First-principles data

Q: What does BEEF-vdW give for rhombohedral InGeTe2 (R-3m, rhombohedral) (ε_biax = +3% in the (0001) plane)?
A: The density of states within about 0.2 eV of the Fermi level is 0.505 states/eV per atom, the mean Fermi velocity is 6.524 10⁵ m/s, the energy relative to the unstrained cell is 8.163 meV/atom and the mean in-plane stress, positive in tension is 1.417 GPa.

Task: estimate the PET-OMAD-S+D3(BJ) (machine-learned potential) result for monoclinic Al3GaP2Sb2 (C2, monoclinic).
Answer: bulk modulus 69 GPa

Q: What does DFT (LDA) give for cubic TiPt2In (Fm-3m, cubic) (lattice parameters set to TiNi2In values) (remark: without LO-TO splitting)?
A: The highest zone-center phonon frequency is 272 cm⁻¹.

Task: estimate the SevenNet-l3i5 (machine-learned potential) result for GaAlNP (P3m1).
Answer: volume 15.5 Å³ per atom

Q: What does r²SCAN+rVV10 give for orthorhombic IrCo2Al3 (Cmmm, orthorhombic)?
A: The formation energy is -0.69 eV per atom.

Task: estimate the DFT (LDA) result for rhombohedral RbIF6 (R-3m, rhombohedral) (remark: doubtful).
Answer: mean electron effective mass 4.19 electron masses

Q: What does DFT (r2SCAN) give for TiSe (P63/mmc) (-1% uniaxial strain along [0001])?
A: The volume is 17.1 Å³ per atom.
Experimentally, unstrained TiSe (P63/mmc) has a volume of 17.06 Å³/atom (diffraction).

Task: estimate the DFT (PBEsol) result for tetragonal SiC (P42/mnm, tetragonal).
Answer: volume 10.8 Å³ per atom
As measured, SiC (R3m) has a volume of 10.36 Å³/atom (diffraction).